DFT results

LDA predicts that defect chalcopyrite HgIn2Se4 has a calculated band gap Eg of 0.44 eV. As measured, it has a band gap of 1.45 eV.
r2SCAN predicts that Sn2S3Se in Imm2 (+2.4% uniaxial strain along [100]) has a calculated band gap Eg of 1.16 eV.